Within r²SCAN+rVV10, trigonal SnAg2Rb3Cl9 [P-3m1] is found to have a V/N of 27.8 Å³ per atom.
Within r²SCAN+rVV10, RbZnAuS2 [Cmme] is found to have a V/N of 24.4 Å³ per atom.
tetragonal PtNbZr2 [P4/mmm] was studied in r2SCAN, where its V/N equals 19.0 Å³ per atom.
beta-K2SO4-type potassium selenate was studied in r2SCAN, where its V/N equals 16.9 Å³ per atom. When it is measured, the volume is 17.19 Å³/atom (diffraction).
Within r²SCAN+rVV10, orthorhombic La3C2Br3 [C2221] is found to have a V/N of 26.4 Å³ per atom. In experiments on it, the volume is 26.23 Å³/atom (diffraction).
tetragonal Cr2YLiO8 [I-4m2] was studied in r2SCAN, where its V/N equals 12.7 Å³ per atom.
Within r²SCAN+U, tetragonal MnMg30CaO32 [P4/mmm] is found to have a V/N of 9.5 Å³ per atom.
Within r²SCAN+rVV10, Sr2LaN2 [R-3m] is found to have a V/N of 24.8 Å³ per atom.
Within r2SCAN, Y10RuAg3 [P63/mmc] is found to have a V/N of 27.1 Å³ per atom.
Within r2SCAN, rhombohedral Zn16IrY2 [R3m] is found to have a V/N of 15.4 Å³ per atom.
Within r²SCAN+rVV10, monoclinic LuRb2CsTe3 [C2/m] is found to have a V/N of 48.5 Å³ per atom.
tetragonal Au4RhMg5 [P4/mmm] was studied in r2SCAN, where its V/N equals 16.9 Å³ per atom.
Within r2SCAN, orthorhombic GaCa3N3 [Cmce] is found to have a V/N of 14.6 Å³ per atom.
orthorhombic GaRuCoY2 [Imm2] was studied in r2SCAN, where its V/N equals 19.5 Å³ per atom.
Within r2SCAN, monoclinic RuNa2Cl6 [P21/c] is found to have a V/N of 23.5 Å³ per atom.
Within r2SCAN, orthorhombic Ga2Cu9La3 [Immm] is found to have a V/N of 17.4 Å³ per atom.
orthorhombic Ti5Si2Sb2 [Cmce] was studied in r2SCAN, where its V/N equals 17.5 Å³ per atom.
Sc4ZrRh [C2/m] was studied in r2SCAN, where its V/N equals 21.7 Å³ per atom.
skutterudite Ru4CeSb12 was studied in r2SCAN, where its V/N equals 23.9 Å³ per atom.
SrCa2Y [P4/mmm] was studied in r2SCAN, where its V/N equals 43.1 Å³ per atom.
Within r²SCAN+rVV10, trigonal IrSeCl [P3m1] is found to have a V/N of 21.1 Å³ per atom.
Within r2SCAN, orthorhombic RhRbF5 [Imma] is found to have a V/N of 17.2 Å³ per atom.
monoclinic CrLi3F6 was studied in r²SCAN+U, where its V/N equals 10.1 Å³ per atom.
tetragonal Sr5Sb2OS [P4/mmm] was studied in r²SCAN+rVV10, where its V/N equals 30.3 Å³ per atom.